| crystal | space group | system | theory | remark | result | experiment |
|---|---|---|---|---|---|---|
| monoclinic zirconium oxide | P2_1/c, #14 | - | HSE06@PBE | - | calculated band gap 5.6 eV | band gap = 5.5 eV |
| ordered Ba0.5Ca0.5SnO3 | P4/mmm, #123 | - | DFT-PBE | - | volume 14 Å³/atom | - |
| ordered BaSi0.5Ge0.5F6 | C2/m, #12 | - | optB86b-vdW | doubtful: it includes the strain energy of another functional's geometry | formation energy -3.4 eV/atom | - |
| Zn2SnGeO6 | R3 | +1.5% biaxial strain in the (0001) plane, other dimensions held | DFT-r2SCAN | - | mean electron effective mass 0.20 m_e | - |